DFT results

Crystal  Space group  Case  Functional  Remark  Result  observed
In<sub>3</sub>AlAs<sub>4</sub>  Amm2, No. 38  -  PET-MAD-S 1.6 (machine-learned potential)  -  volume 26.9 Å³/atom  -
LaGaO<sub>3</sub>  I4/mcm, No. 140  -  SevenNet-0 (machine-learned potential)  -  formation energy -2.70 eV/atom  -
Li<sub>2</sub>CdSiO<sub>4</sub>  C2/m, No. 12  (001) plane strained biaxially by -2.4%  DFT (PBEsol)  -  lattice constant a 9.440 Å; lattice constant b 2.759 Å; lattice constant c 5.760 Å; density 4.857 g/cm³; mean distance to the nearest neighbour 1.889 Å; shortest distance from Si to its first shell of neighbours 1.774 Å  -
HfZrS<sub>4</sub>  -  2D form  DFT (PBEsol)  -  computed band gap 1.04 eV  -
MnSnO<sub>3</sub>  R3c, No. 161  -  rigid-ion Morse (force field)  -  shear modulus (Hill average) 90.31 GPa; Young's modulus (Hill average) 229.4 GPa  -
tetragonal BaTiO<sub>3</sub>  P4mm, No. 99  (110) plane strained biaxially by +1%  DFT (PBE)  -  volume 13.7 Å³/atom  unstrained BaTiO3 (P4mm): volume 12.81 Å³/atom (298 K, diffraction)
MoAlB MAB phase  Cmcm  at 10 GPa  r2SCAN meta-GGA  -  density of states within about 0.2 eV of the Fermi level 0.206 states/eV per atom  -
MoSi2C3  P3m1  -  PET-MAD-S 1.6 (machine-learned potential)  -  bulk modulus 210 GPa  -
Fe<sub>3</sub>C<sub>2</sub>  I4/mmm, No. 139  (001) plane strained biaxially by +1%  DFT (PBE)  doubtful  energy relative to the unstrained cell 2.644 meV/atom  -
ZrSiO  P4/nmm  -  DFT (PBEsol)  -  formation energy -1.92 eV/atom  -
MgSn2O5  Cmcm  -  r2SCAN meta-GGA  doubtful  hole mass (harmonic mean over directions) 1.461 m_e  -
NaSrTa<sub>2</sub>O<sub>6</sub>  Cmmm, No. 65  -  MACE-MPA-0 (machine-learned potential)  without LO-TO splitting  highest zone-center phonon frequency 685 cm-1  -
PtSi  F-43m  -  AM05  -  formation energy -0.35 eV/atom  PtSi (Pnma): formation enthalpy -120 kJ/mol, or -0.62 eV/atom (298.15 K)
Li<sub>2</sub>MgCd  P6<sub>3</sub>/mmc, No. 194  -  r2SCAN meta-GGA  -  volume 21.3 Å³/atom  -
LuFeCo4Al7  Imm2  -  DFT (PBE)  -  volume 13.9 Å³/atom  -
YHg  Pm-3m, No. 221  -  r2SCAN meta-GGA  -  density of states within about 0.2 eV of the Fermi level 0.762 states/eV per atom; mean Fermi velocity 4.829 10⁵ m/s  -